First-principles data

formula, space group, case, experiment, theory, remark, result
Nb4AlC3 MAX phase, -, -, -, DFT (LDA), -, density of states within about 0.4 eV of the Fermi level 0.291 states/eV per atom
orthorhombic MgLi2P, Pnma, -, -, AM05, -, density of states within about 0.4 eV of the Fermi level 0.291 states/eV per atom
cubic K2PtBr6, Fm-3m, at 2 GPa, "K2PtBr6 (cubic, Fm-3m) at ambient pressure: highest zone-centre phonon 251 cm⁻¹ (powder, infrared and INS)", DFT (LDA), without LO-TO splitting, top optical phonon 258 cm⁻¹
rhombohedral GaAl4As5, R3m, -, -, DFT-PBEsol, -, volume 22.9 Å³ per atom
fluorite-type PtAl2, Fm-3m, -, volume 17.20 Å³/atom (diffraction), DFT-PBEsol, -, volume 17.2 Å³ per atom
hexagonal CoCu, P-6m2, -, -, MEAM (force field), -, bulk modulus 178 GPa
tetragonal Fe2CoNi, P4/mmm, -, -, DFT-PBEsol, -, volume 10.7 Å³ per atom
monoclinic Sc2AlGa3N6, Cm, at 6 GPa, -, HSEsol, -, calculated band gap 3.06 eV
Ge3Si3N8, Pm, -1% biaxial strain in the (010) plane, -, DFT-PBEsol, -, longest distance from N to its first shell of neighbours 1.854 Å; strain normal to the (010) plane 0.481 %
tetragonal Cu2PbTiO4, I-4m2, at 5 GPa, -, DFT-PBEsol, doubtful, density of states within about 0.2 eV of the Fermi level 0.279 states/eV per atom
rhombohedral CaAl2ZrO6, R32, -, -, DFT-PBE, -, energy of formation -3.06 eV per atom
rhombohedral Sn3Si4Ge7, R3m, "R3m chemical order, 29% hetero-pairs", -, DFT-PBEsol, -, density of states within about 0.4 eV of the Fermi level 0.092 states/eV per atom
WP2, C2/m, -2.25% uniaxial strain along [100], -, PET-OMat-S (machine-learned potential), -, "energy relative to the unstrained cell 7.516 meV/atom; uniaxial stress, positive in tension -7.374 GPa"
PtTi, Pm-3m, on the lattice of CoTi, -, DFT-PBE, -, calculated band gap 0.00 eV
hexagonal Pt2Si, P-62m, (0001)-plane biaxial strain: -1.5%, "unstrained Pt2Si (C22, P-62m): a = 6.525, c = 3.603 Å; unstrained Pt2Si (β, Fe2P type, P-62m): density 16.271 g/cm³ (X-ray density)", DFT-PBEsol, -, lattice constant a 6.390 Å; lattice constant c 3.634 Å; density 16.22 g/cm³; mean distance to the nearest neighbour 2.401 Å; shortest distance from Pt to its first shell of neighbours 2.350 Å; longest distance from Pt to its first shell of neighbours 2.848 Å
Mo6SbS8, R-3, +1.5% biaxial strain in the (0001) plane, -, DFT (LDA), -, calculated band gap 0.00 eV
monoclinic BaSrSb4O12, P2/m, uniaxial strain ∥ [100]: +2.25%, -, DFT-PBEsol, -, longest distance from Sb to its first shell of neighbours 2.036 Å; mean transverse strain -0.800 %
monoclinic Zn2SnGeN4, Pc, "(010) in-plane biaxial strain of -1.5%, no out-of-plane cell relaxation", -, DFT-PBE, -, "hole mass (harmonic mean over directions) 0.309 m_e; energy relative to the unstrained cell 6.690 meV/atom; mean in-plane stress, positive in tension -5.528 GPa"
IrCo, R-3m, -1.6% biaxial strain in the (11-20) plane, -, SevenNet-l3i5 (machine-learned potential), -, "energy relative to the unstrained cell 11.73 meV/atom; mean in-plane stress, positive in tension -9.343 GPa"
rhombohedral ZnGeN2, R3m, -, -, MACE-MPA-0 (machine-learned potential), -, energy of formation -0.08 eV per atom
ZrTi7Si8, Amm2, -2.4% biaxial strain in the (100) plane, -, r2SCAN+rVV10, -, density of states within about 0.4 eV of the Fermi level 0.528 states/eV per atom
rhombohedral TiHfCSi, R3m, -, -, SevenNet-l3i5 (machine-learned potential), without LO-TO splitting, top optical phonon 569 cm⁻¹
tetragonal BaSr2Sn3O9, P4/mmm, -, -, MACE-MPA-0+D3(BJ) (machine-learned potential), -, energy of formation -2.47 eV per atom
CaF2-type CoSi2, -, -, volume 12.87 Å³/atom (diffraction), CHGNet 0.3.0 (machine-learned potential), -, volume 12.9 Å³ per atom